A random solid solution of Ge0.067Pb0.933Se (space group #225) was studied in r²SCAN+rVV10, where its formation energy per atom equals -0.63 eV per atom.
Within DFT-r2SCAN, a random alloy of Nb0.25Mn0.75Rh (space group Pm-3m) is found to have a formation energy per atom of -0.48 eV per atom.
NaGdS2 (space group #166) was studied in DFT-r2SCAN, where its formation energy per atom equals -2.10 eV per atom.
Hf3Al3C5 (space group #194) was studied in DFT-r2SCAN, where its formation energy per atom equals -0.71 eV per atom.
A random solid solution of SrRu0.25Hf0.75O3 (space group #140) was studied in DFT-r2SCAN (remark: The cell didn't keep the structure that is given, since the atoms of one kind of site moved 0.27 Å together, so its values are those of a distorted form), where its formation energy per atom equals -3.25 eV per atom.
A random solid solution of ZnS0.067O0.933 (space group #186) was studied in DFT-r2SCAN, where its formation energy per atom equals -1.57 eV per atom.
Within r²SCAN+rVV10, a random alloy of Sr0.762Ca2.238SnO (space group Pm-3m) is found to have a formation energy per atom of -1.80 eV per atom.
Within DFT-r2SCAN, V3Te (space group #223) is found to have a formation energy per atom of -0.19 eV per atom.
A random alloy of LaCu0.625Ga0.375O3 (space group R-3c) was studied in DFT-r2SCAN, where its formation energy per atom equals -2.51 eV per atom.
A random alloy of Ti0.625Zr0.375O2 (space group Pbca) was studied in DFT-r2SCAN, where its formation energy per atom equals -3.43 eV per atom.
Ca3Sn2O7 (space group #36) was studied in DFT-r2SCAN, where its formation energy per atom equals -2.61 eV per atom.
A random solid solution of Ge0.762Sn0.238O2 (space group #136) was studied in DFT-r2SCAN, where its formation energy per atom equals -1.79 eV per atom.
Within r²SCAN+rVV10, SbOF3 (space group #71) is found to have a formation energy per atom of -2.14 eV per atom.
A random solid solution of Ag2.25Ni0.75Pt (space group #221) was studied in DFT-r2SCAN, where its formation energy per atom equals 0.08 eV per atom.
ilmenite MgTiO3 was studied in DFT-r2SCAN, where its formation energy per atom equals -3.24 eV per atom. When it is measured, the formation enthalpy is -1572 kJ/mol (powder, 298 K, quoted from thermochemical tables).
A random solid solution of In0.5Ti1.5O3 (space group #167) was studied in r²SCAN+U, where its formation energy per atom equals -2.81 eV per atom.